formula	symmetry	case	theory	result	lab value
Ta5V2	R-3m	-	PET-OMAD-S (machine-learned potential)	C44 28.80 GPa; polycrystalline Poisson's ratio ν (Hill average) 0.426; isotropic aggregate VP 3.779 km s⁻¹; aggregate shear-wave velocity VS 1.355 km s⁻¹; θD from the mean sound velocity 180.4 K	-
paramontroseite VO2	Pnma	+2.4% biaxial strain in the (010) plane	r2SCAN+rVV10	calculated energy gap 0.00 eV	unstrained VO2 (monoclinic M1, P21/c): band gap = 0.6 eV
Nb2NiSi2	Immm	-	DFT (PBEsol)	heat of formation -0.80 eV/atom	-
WTiNb2C4	Pmm2	on the lattice of WTiMo2C4	DFT (PBEsol)	calculated energy gap 0.00 eV	-
YGa4BN6	P3m1	-	DFT (r2SCAN)	calculated direct gap Eg,dir 2.077 eV	-
SrWF6	P312	-	BEEF-vdW	lowest Γ-point phonon frequency excluding acoustic modes (imaginary reported as negative) 55.65 cm⁻¹	-
Ba2AuP	Fm-3m	-	hybrid DFT (HSE06)	calculated direct gap Eg,dir 1.326 eV	-
MoPt3	P63/mmc	-	hybrid DFT (HSE06)	heat of formation -0.28 eV/atom	-
KAlSiO4	I-4	-	hybrid DFT (HSE06)	calculated direct gap Eg,dir 6.469 eV	-
Zn3Se2Te	Imm2	-	DFT (PBEsol)	harmonic average of the effective mass of holes over crystal directions 0.203 m_e; VRH shear modulus G 27.03 GPa; E_Hill 70.43 GPa; polycrystalline Poisson's ratio ν (Hill average) 0.303; isotropic aggregate VP 4.163 km s⁻¹	-
In3AlNSb3	Cm	-	DFT (r2SCAN)	heat of formation -0.11 eV/atom	-
LiMgBi	P63mc	-	PET-OMAD-S+D3(BJ) (machine-learned potential)	heat of formation -0.39 eV/atom	-